Calculated properties

EuAgSeF, (101) film, about 11 Å thick; HSE; largest spin moment on one atom 6.870 μB
scheelite-type HfGeO<sub>4</sub>, Ru<sub>Hf</sub>, 25% Ru-doped; HSE (remark: doubtful: differences from other cells or methods may come from unequal k-meshes, smearings or other settings); largest spin moment on one atom 1.393 μB
NaCuF3 [Pnma], (100) surface, 8.3 Å film; r²SCAN; largest spin moment on one atom 0.782 μB
GdLuO3 [Pnma], (001) surface, 8.4 Å film; GGA-PBEsol; largest spin moment on one atom 6.867 μB
Rb2VF4 [I4/mmm]; GGA-PBEsol; largest spin moment on one atom 2.320 μB
brucite-type H<sub>2</sub>CoO<sub>2</sub>, 2D sheet, 2 layers thick; HSE; largest spin moment on one atom 2.713 μB
MgLa<sub>2</sub>VO<sub>6</sub> [R-3]; LDA; largest spin moment on one atom 0.886 μB
Fe4Pd4Ni [I4/mmm], (110) surface, 11.4 Å film; HSE; largest spin moment on one atom 3.536 μB
CoK5SeO2 [P4/mmm, tetragonal]; r²SCAN+rVV10; largest spin moment on one atom 1.754 μB
Ca<sub>3</sub>Mn<sub>6</sub>SI<sub>17</sub> [Cm]; BEEF-vdW; largest spin moment on one atom 4.387 μB
Br2 Cl4 Cs2 Ir1(101) [No. 139], 11.9-Å-thick slab; HSE; largest spin moment on one atom 0.675 μB
K2NiF4-type Ba<sub>2</sub>ZrO<sub>4</sub>, Si<sub>O</sub> (next to 1 Zr), 1/20 substitution; r²SCAN (remark: doubtful); largest spin moment on one atom 0.935 μB
GaAl5P4As2 [P3m1], neutral P vacancy (site 4 of 4), 36-atom cell; r²SCAN; largest spin moment on one atom 0.105 μB
FeCuO<sub>3</sub> [R-3], (0001) slab, thickness t = 4.5 Å; HSE (remark: not the ground state); largest spin moment on one atom 2.774 μB
AuCoF<sub>6</sub> [P-1], 2D sheet, 3 layers thick; HSE; largest spin moment on one atom 3.175 μB
ScNi<sub>2</sub>AsO<sub>6</sub> [R3]; PBEsol+SOC; largest spin moment on one atom 1.415 μB; largest orbital moment on one atom, in size 0.122 μB
Fe<sub>3</sub>Co<sub>2</sub>Pt [P-3m1], (10-10) slab, thickness t = 3.5 Å; GGA-PBEsol (remark: doubtful: the result may have an error that comes from the set-up or the analysis); largest spin moment on one atom 2.962 μB
EuMoO<sub>4</sub> [C2/c]; GGA-PBEsol; largest spin moment on one atom 6.540 μB
NaSrRu<sub>2</sub>O<sub>6</sub> [Pmc2<sub>1</sub>]; HSE12; largest spin moment on one atom 1.513 μB
RbCl [R3m], S substituting for Cl (site 2 of 2), 1 in 14; GGA-PBEsol (remark: doubtful: two programs disagree under PBEsol); largest spin moment on one atom 0.803 μB
RbNiBr3 [P63/mmc], (11-20) surface, 7.2 Å film; HSEsol (remark: not the ground state); largest spin moment on one atom 1.631 μB
Cs<sub>2</sub>NaFeCl<sub>6</sub> double perovskite; GGA-PBEsol; largest spin moment on one atom 3.900 μB [experiment: ordered moment = 3.4 μB (for Fe, 1.5 K, neutron powder diffraction)]
NaMn3O6 [C2/m]; SOGGA; largest spin moment on one atom 2.521 μB
MnPtCu<sub>2</sub> [I4/mmm], (100) slab, thickness t = 3.7 Å; GGA-PBEsol; largest spin moment on one atom 4.024 μB
GaBNP, V<sub>Ga</sub><sup>×</sup> in a sheet, simulation box of 32 atoms; r²SCAN; largest spin moment on one atom 0.453 μB
CoTeO<sub>3</sub> [Pnma]; r²SCAN (remark: not the ground state); largest spin moment on one atom 2.634 μB
CuMoO4 [Cmcm], (100) surface, 8.4 Å film; r²SCAN (remark: doubtful); largest spin moment on one atom 0.487 μB
CuAlF<sub>6</sub> [R-3], (11-20) slab, thickness t = 7.3 Å; r²SCAN; largest spin moment on one atom 1.200 μB
SrMnF<sub>6</sub> [R-3m], (11-20) slab, thickness t = 3.6 Å; PBEsol+U; largest spin moment on one atom 2.854 μB
MoO3-II [P21/m], Bi substituting for Mo, 12.5% Bi; LDA (remark: doubtful: differences from other cells or methods may come from unequal k-meshes, smearings or other settings); largest spin moment on one atom 0.466 μB
KCoCl<sub>3</sub> [P6<sub>3</sub>/mmc], (10-10) slab, thickness t = 11.8 Å; r²SCAN; largest spin moment on one atom 2.626 μB
Cs<sub>2</sub>Mn<sub>3</sub>Se<sub>4</sub> [Ibam]; r²SCAN+rVV10 (remark: not the ground state); largest spin moment on one atom 4.506 μB